* double perovskite Ca2GdTaO6: HSE06 calculated VBM–CBM gap 5.44 eV
* NiGaSn (F-43m): r2SCAN volume per atom 17.2 Å^3/atom
* cubic spinel Cd2GeO4: AFQMC on the volume (with the RPA's size correction) bulk modulus from auxiliary-field quantum Monte Carlo 179 GPa, AFQMC atomic volume 12.41 Å^3/atom, relative change in cell volume on going from DFT to auxiliary-field QMC -0.9 %; vs observed: Cd2GeO4 (Pnma): volume = 13.54 Å³/atom (diffraction)
* In2SnO5 (Pnnm): r2SCAN ΔEf -1.70 eV per atom